Calculated properties

A freestanding sheet of 1T-tin diselenide in P3̄m1 (4 layers) was studied in HSE03, where its calculated band gap equals 1.0 eV. In experiments on bulk SnSe2 (P-3m1), the band gap is 1.2 eV (300 K, optical absorption).

Within PBE0@PBE, the (100) surface of matlockite-type BaFCl in P4/nmm (8.7 Å film) is found to have a calculated band gap of 7.0 eV.

Within r2SCAN+D3(BJ), RbBi₂ in I4₁/amd is found to have a calculated band gap of 0.0 eV. When RbBi2 (Fd-3m) is measured, the band gap is 0 eV (a metal, no gap).

Within PBE+D3, a freestanding sheet of BiSbSeTe₂ in R3m (2 layers) is found to have a calculated band gap of 0.5 eV.

Li₄GeSiS₆ (010) in Cm (17.7 Å film) was studied in PBE+D3, where its calculated band gap equals 2.4 eV.

Within GGA-PBE, ZrPtSi (001) in Pnma (11.4 Å film) is found to have a calculated band gap of 0.0 eV.

Hf₂Zr₃N₅ (010) in Immm (6.8 Å film) was studied in GGA-PBE, where its calculated band gap equals 0.0 eV.

Within PBE0@PBE, beta-gallium oxide in C2/m is found to have a calculated band gap of 4.4 eV. In the lab, it shows a band gap of 4.8 eV (β, 298 K).

Within PBE+D3(BJ), monoclinic sodium hydroxide (010) (6.7 Å film) is found to have a calculated band gap of 2.7 eV.

Within MS2, TlAlPAs in P3m1 is found to have a calculated band gap of 0.0 eV.

A sheet of MoWS4 was studied in revPBE, where its calculated band gap equals 1.9 eV.

Within HSE03, the (110) surface of RbKBrI in P4/mmm (10.6 Å film) is found to have a calculated band gap of 4.8 eV.